When TiIrGa (P63/mmc) is calculated with DFT (PBE), the bulk modulus is 183 GPa. When BaLaSbO (P4/nmm) is calculated with r2SCAN+rVV10, the total magnetic moment per atom is 0.00 μ_B/atom. When Heusler GdPd$_{2}$In is calculated with DFT (PBE), the cell volume per atom is 20.1 Å^3/atom. As measured, it has a volume of 19.27 Å³/atom (diffraction). We ran r2SCAN meta-GGA on the barium platinum silicide BaPtSi$_{3}$ (I4mm, No. 107) and found that its bulk modulus is 96 GPa. We ran r2SCAN meta-GGA on KBa$_{2}$IO$_{6}$ (P2$_{1}$/c, No. 14) and found that its cell volume per atom is 16.3 Å^3/atom. We ran r2SCAN meta-GGA on the rubidium tungsten molybdenum sulfide Rb$_{2}$W$_{3}$Mo$_{3}$S$_{6}$ (P$\bar{6}$, No. 174) and found that its calculated band-gap energy is 0.40 eV. When NaGdRe4O16·4H2O (P-4n2) is calculated with r2SCAN+rVV10 (remark: the magnetic order is undecided), the maximum atomic magnetic moment μ$_{max}$ is 6.89 μ_B and the saturation magnetization is 0.19 T. When NaB4F13 (P1) is calculated with r2SCAN meta-GGA, the formation energy is -3.05 eV atom⁻¹. We ran r2SCAN meta-GGA on the lead nickel oxide PbNi$_{3}$O$_{6}$ (C2/m, No. 12) and found that its calculated minimum direct band gap is 0.40 eV. We ran HSE06 hybrid DFT on the lithium yttrium zirconium oxide Li$_{3}$Y$_{3}$ZrO$_{8}$ (C222, No. 21) and found that its calculated minimum direct band gap is 5.92 eV, its theoretical density is 4.27 g/cm3 and its signed distance to the hull of all other phases (positive above) is 50 meV per atom. When ferrous oxide (FeO) (Immm, No. 71) (start: HSE06) is calculated with spin-polarised G0W0 from HSE06 (with PBE+U's spin-orbit coupling added), the G0W0(HSE06) quasiparticle gap including SOC is 2.07 eV, the conduction band edge spin splitting (HSE06+G0W0 with SOC) is 0.00 eV and the energy of the lowest unoccupied d state above the CBM (G0W0 on HSE06, with SOC) is 1.10 eV. We ran r2SCAN+rVV10 on copper manganese arsenide (MnCuAs) (Pnma, No. 62) and found that its formation energy is -0.26 eV atom⁻¹. We ran r2SCAN meta-GGA on Y2AlSi2 (Immm) and found that its theoretical density is 4.26 g/cm3, its signed distance to the hull of all other phases (positive above) is -6 meV per atom, its E$_{coh}$ is 5.01 eV atom⁻¹ and its density of states at the Fermi level is 0.46 per eV per atom. We ran an optimally tuned hybrid (PBE-based, with a spin-orbit correction) on the strontium indium tantalum oxide Sr$_{2}$InTaO$_{6}$ (I4/m, No. 87) and found that its calculated difference between the minimum direct gap and the fundamental gap with the optimally tuned hybrid functional is 0.02 eV. When the sodium europium sulfide Na$_{2}$EuS$_{2}$ (P$\bar{3}$m1, No. 164) is calculated with r2SCAN+rVV10, the formation energy is -1.71 eV atom⁻¹. When the scandium cobalt boride ScCo$_{3}$B$_{2}$ (P6/mmm, No. 191) is calculated with r2SCAN meta-GGA, the total magnetic moment per atom is 0.00 μ_B/atom.